First-principles data

ordered Mg0.5Cd0.5S (space group #156)
functional: PBE
calculated band-gap energy: 1.92 eV

AlCu (space group P-1), +1% uniaxial strain along [001]
functional: LDA
calculated band-gap energy: 0.00 eV
experimental value: unstrained AlCu (C2/m): band gap = 0 eV (metallic, no gap)

anti-Ruddlesden-Popper Ca4Sb2O (space group #139), constrained to the Ca4Bi2O lattice
functional: HSE06@PBE
calculated band-gap energy: 1.76 eV

GaAl2N3 (space group #8)
functional: PBE+D3(BJ)
calculated band-gap energy: 3.28 eV
experimental value: GaAl2N3 (alloy, P63mc): band gap = 4.87 eV (film, optical transmittance and reflectance)